Simulation summary

Within PBEsol+DMFT at 600 K with U = 6.2 eV and a fixed double counting, paramagnetic, NiFe₂Se₃ (Pmmn, #59) (u: 6.2, double counting: fixed, kelvin: 600) is found to have a paramagnetic DMFT band gap of 0.0 eV, a mass enhancement m*/m from DFT+DMFT of 2.75, a coefficient of the T-linear electronic heat capacity per formula unit in DMFT of 45.6 mJ/(mol K²), a maximum persistent local magnetic moment along one axis in the paramagnetic state (DMFT) of 1.70 μB and a largest single-axis instantaneous local moment from dynamical mean-field theory of 2.41 μB.
BiAuHfTe4 (P63mc) was studied in r2SCAN+rVV10, where its volumetric mass density equals 8.24 g/cm³, its energy relative to competing phases equals 117 meV/atom, its atomization energy per atom equals 3.70 eV per atom and its total density of states (TDOS) at EF equals 0.45 per eV per atom.
Within r2SCAN, FeNi₂Si₃ (Pnma, #62) is found to have a B0 of 177 GPa.
Na₂CrTe₂ (Pnnm, #58) was studied in r2SCAN, where its magnetic moment equals 0.80 μB/atom.
Within r2SCAN, Nb3Ge5 (P21/c) is found to have a magnetic moment of 0.00 μB/atom.
Within r2SCAN+rVV10, Tl₄SnS₃ (P2₁/c, #14) is found to have a V/N of 27.5 Å³/atom. Experiment gives Tl4SnS3 (P4/ncc) a volume of 27.26 Å³/atom (diffraction).
Rh₄SnTe₃ (P6₃/mmc, #194) was studied in r2SCAN, where its V/N equals 19.7 Å³/atom.
Nb2Mn (P42/mnm) was studied in r2SCAN, where its magnetic moment equals 0.17 μB/atom.
Within r2SCAN, C14 ScFe₂ (P6₃/mmc, #194) is found to have a B0 of 113 GPa.
Ba₂O (P3m1, #156) was studied in r2SCAN, where its site magnetic moment (max.) equals 0.08 μB, its magnetic polarization J equals 0.00 T, its absolute spin polarisation at the Fermi level equals 77 % and its lowest energy among non-FM spin configurations, referenced to FM equals 38 meV per magnetic atom.
Within r2SCAN+U, Zn₇Fe₂₂O₄₀ (Cm, #8) is found to have a site magnetic moment (max.) of 3.99 μB, a magnetic polarization J of 0.00 T and a lowest energy among non-FM spin configurations, referenced to FM of -81 meV per magnetic atom.
the (1 2 1) Mn₄Ni surface (I4/m, #87) was studied in r2SCAN, where its surface formation energy equals 1.56 J/m2.
Within r2SCAN, TaSn (P4/m, #83) is found to have a ΔEf of 0.21 eV per atom.
Nb₂MoTe₄ (Cm, #8) was studied in r2SCAN+rVV10 (remark: the magnetic order is undecided), where its magnetic moment equals 0.02 μB/atom.
Within HSE06, K24Al2Si2Sb6P6Te (P-3) is found to have a theoretical band gap of 0.86 eV.
Within r2SCAN, U₂TiC₂ (I4/mmm, #139) is found to have a theoretical band gap of 0.00 eV.
Within r2SCAN+rVV10, Ag3SbO3 (R3c) is found to have a theoretical lowest direct bandgap of 2.31 eV.
Within r2SCAN+rVV10, ordered Cs₀.₅Li₀.₅MnP (P4/nmm, #129) is found to have a site magnetic moment (max.) of 3.83 μB, a magnetic polarization J of 0.00 T and a lowest energy among non-FM spin configurations, referenced to FM of -493 meV per magnetic atom.
Within r2SCAN, Sr2Y2CP2 (Cmce) is found to have a volumetric mass density of 4.03 g/cm³, an atomization energy per atom of 4.82 eV per atom and a total density of states (TDOS) at EF of 0.043 per eV per atom.
TlFeO2 (P-62c) was studied in HSE06, where its theoretical lowest direct bandgap equals 2.86 eV.
MnAuF3 (I4/mmm) was studied in r2SCAN+U, where its theoretical band gap equals 0.00 eV.
Within r2SCAN+DMFT at 600 K with a fixed double counting, paramagnetic, NiPd4Cu3 (Im-3m) (double counting: fixed, bands: r2scan, kelvin: 600) is found to have a paramagnetic DMFT band gap of 0.0 eV, a maximum persistent local magnetic moment along one axis in the paramagnetic state (DMFT) of 0.53 μB and a largest single-axis instantaneous local moment from dynamical mean-field theory of 1.04 μB.
CrFeB₂ (Pmc2₁, #26) was studied in PBEsol, where its theoretical band gap equals 0.00 eV.
Within r2SCAN+rVV10, Au2SbSe3 (C2/m) is found to have a ΔEf of -0.10 eV per atom.
Within r2SCAN, CaYMnZrO6 (Cc) is found to have a volumetric mass density of 5.10 g/cm³, an energy relative to competing phases of 44 meV/atom and an atomization energy per atom of 6.49 eV per atom.
diboron trioxide (B₂O₃) (Cc, #9) was studied in r2SCAN, of the electrons alone, at long wavelengths, where its real part of the refractive index equals 1.412 and its birefringence magnitude equals 0.148. In experiments on B2O3 (amorphous), the refractive index is 1.485 (at 589 nm). In experiments on B2O3 (hexagonal, P3121), the size of the birefringence is 0.033.
the (112̄2) YFe₃Co₂ surface (P6/mmm, #191) was studied in r2SCAN, where its surface formation energy equals 2.17 J/m2.
Within AMSET (on r2SCAN's bands), GaAlTeSe₂ (Cc, #9) (light: lamp, lifetime: 1, gap: HSE06, bands: semilocal) is found to have a μe in the photovoltaic cell of 94.3 cm² V⁻¹ s⁻¹ and a hole drift mobility in the PV cell of 36.1 cm² V⁻¹ s⁻¹.
cadmium germanium nitride (CdGeN₂) (I4̄2d, #122) was studied in HSE06, where its theoretical band gap equals 2.07 eV.
Zr2SnO5 (P-1) was studied in r2SCAN+rVV10, where its theoretical lowest direct bandgap equals 2.04 eV.
Within r2SCAN, KOsO3 (R-3) is found to have a site magnetic moment (max.) of 1.15 μB and a magnetic polarization J of 0.00 T.
Within r2SCAN+rVV10, LaRuF7 (P212121) (remark: the magnetic order is undecided) is found to have a magnetic moment of 0.22 μB/atom.